{"formula": "SrRh12B6", "sg": "R-3m", "xc": "r²SCAN", "net spin moment [μ_B/atom]": 0.00}
{"formula": "tetragonal Sr2Ca2P2O", "sg": "I4/mmm", "xc": "HSE", "calculated lowest direct bandgap [eV]": 1.88}
{"formula": "Ba4GdCu3O9", "sg": "Pm-3n", "xc": "r²SCAN", "compression modulus [GPa]": 116}
{"formula": "tetragonal Sr-Ga compound SrGa4", "sg": "I4/mmm", "xc": "r²SCAN", "mass per unit volume [g cm⁻³]": 5.82, "energy above the lowest-energy combination of other phases [meV per atom]": -51, "atomization energy per atom [eV per atom]": 3.11, "electronic density of states at the Fermi level N(EF) [per eV per atom]": 0.19}
{"formula": "tetragonal Mg-Fe-Pt compound MgFePt6", "sg": "P4/mmm", "case": "(001) face", "xc": "r²SCAN", "γ_surf [J m⁻²]": 2.00}
{"formula": "CuHg2GaS4", "sg": "I-4", "xc": "HSE", "heat of formation [eV per atom]": -0.48}
{"formula": "hexagonal La-Ru-In compound La3RuIn", "sg": "P63/mmc", "xc": "GGA-PBEsol", "elastic shear modulus [GPa]": 26, "Young modulus [GPa]": 66}
{"formula": "C22H4O2F8", "sg": "P-1", "xc": "HSE06+D3", "mean atomic volume [Å³ per atom]": 11.0, "lab value": "volume = 11.08 Å³/atom (296 K, diffraction)"}